First-principles data

Task: estimate the DFT-r2SCAN result for barium copper scandium sulfide (BaCuScS₃) [Cmcm].
Answer: formation energy -1.9 eV/atom

Q: What does DFT-r2SCAN give for cesium silver selenide (CsAg₃Se₂) [C2/m]?
A: The density is 6.43 g/cm³, the energy above competing phases is -18 meV/atom and the cohesive energy is 2.93 eV/atom.

Q: What does DFT-r2SCAN give for barium calcium carbonate [P2₁/m]?
A: The volume is 13 Å³/atom.
As measured, it has a volume of 13.32 Å³/atom (diffraction).

Q: What does r2SCAN+rVV10 give for strontium aluminum arsenide (Sr₃Al₂As₄) [C2/c]?
A: The density is 4.27 g/cm³, the energy above competing phases is -42 meV/atom and the cohesive energy is 4.01 eV/atom.
Experimentally, it has a density of 4.259 g/cm³ (monoclinic, 200 K, from X-ray cell).

Task: estimate the DFT-PBEsol result for D022-Al₃Mg.
Answer: formation energy 0.0 eV/atom

Task: estimate the r2SCAN+rVV10 result for KV5Te8 [C2/m].
Answer: formation energy -0.6 eV/atom

Task: estimate the DFT-r2SCAN result for orthorhombic cobalt monophosphide.
Answer: volume 11 Å³/atom
As measured, it has a volume of 11.66 Å³/atom (diffraction).

Task: estimate the DFT-PBEsol result for tantalum aluminum antimonide (Ta₆AlSb) [Pm-3].
Answer: volume 18 Å³/atom